{"compound": "Sn3As2P", "space_group": "C2/m", "method": "r²SCAN+rVV10", "volume per atom [Å³ per atom]": 27}
{"compound": "HgCu2SiS4", "space_group": "I-42m", "method": "PET-OMAD-S (machine-learned potential)", "volume per atom [Å³ per atom]": 19}
{"compound": "Sn3Te2I2", "space_group": "C2/m", "method": "DFT-LDA", "volume per atom [Å³ per atom]": 35}
{"compound": "Nb2MoPt intermetallic", "space_group": "Immm", "method": "r2SCAN meta-GGA", "volume per atom [Å³ per atom]": 17}
{"compound": "chalcopyrite magnesium silicon arsenide", "system": "at a pressure of 1 GPa", "method": "r2SCAN meta-GGA", "volume per atom [Å³ per atom]": 23}
{"compound": "ordered AlW0.5Mo0.5", "space_group": "Fm-3m", "method": "EAM (force field)", "volume per atom [Å³ per atom]": 16}
{"compound": "titanium zirconium vanadium germanide Ti2ZrVGe2", "space_group": "P-4m2", "system": "(001)-plane biaxial strain: -0.5%", "method": "PET-OMat-S (machine-learned potential)", "volume per atom [Å³ per atom]": 17}
{"compound": "LiO2", "space_group": "P21/c", "method": "WC", "remark": "doubtful: it relaxed to a cell whose proportions differ from the given one's by over 8%", "volume per atom [Å³ per atom]": 10, "experimental value": "LiO2 (Fm-3m): volume 8.59 Å³/atom (diffraction)"}
{"compound": "WTaS3Se", "space_group": "P3m1", "method": "rVV10", "volume per atom [Å³ per atom]": 20}
{"compound": "Ca2PtAu intermetallic", "space_group": "P4/mmm", "method": "DFT (PBEsol)", "volume per atom [Å³ per atom]": 22}
{"compound": "Mg3SSeTe", "space_group": "Cm", "method": "r2SCAN meta-GGA", "volume per atom [Å³ per atom]": 27}
{"compound": "Mg3Sc2Rh intermetallic", "space_group": "P4/mmm", "method": "HSE06 hybrid DFT", "volume per atom [Å³ per atom]": 21}
{"compound": "MgLi2SiTe4", "space_group": "I-42m", "system": "-2% uniaxial strain along [100]", "method": "MACE-MPA-0 (machine-learned potential)", "volume per atom [Å³ per atom]": 31}
{"compound": "HfSnO4", "space_group": "C2/c", "system": "-0.75% biaxial strain in the (100) plane", "method": "DFT (PBEsol)", "volume per atom [Å³ per atom]": 11}
{"compound": "Zr6NiGa2", "space_group": "P-62m", "system": "at 4 GPa", "method": "PET-MAD-S 1.6 (machine-learned potential)", "volume per atom [Å³ per atom]": 19}
{"compound": "Ta2NbWRu2 intermetallic", "space_group": "Cmmm", "method": "HSE06 hybrid DFT", "volume per atom [Å³ per atom]": 16}